DFT results

crystal; symmetry; system; functional; remark; ionization potential [eV]; observed
2H-WSSe; -; free-standing 2D crystal, 3-layer-thick film; r2SCAN+rVV10; doubtful; 3.92; -
(001) perovskite SrSnO3 surface; No. 62; 5.8 Å thick; HSE06@PBE; -; 6.58; SrSnO3 (Pnma): ionisation energy = 8.024 eV (film, 11 nm, in situ UPS)
(101) HfSnO4 surface; No. 141; 9.7 Å thick; vdW-DF-cx; -; 6.48; -
(11-20) ordered CdSe0.5Te0.5 surface; No. 156; 8.9 Å thick; PBEsol; -; 5.59; -
WMoSe4; Pmma; sheet, 2 layers; r2SCAN+rVV10; -; 5.23; -
HfSiO4; Cmmm; (010) surface, 13.0 Å film; PBE; -; 7.47; -
(110) sphalerite-type CdSe surface; -; 6.5 Å thick; HSE06@PBE; -; 6.17; CdSe (wurtzite, P63mc): ionisation energy = 6.62 eV ((110) face, photothreshold)
BPC2; P2221; (110) surface, 8.6 Å film; HSE06@PBE; -; 5.29; -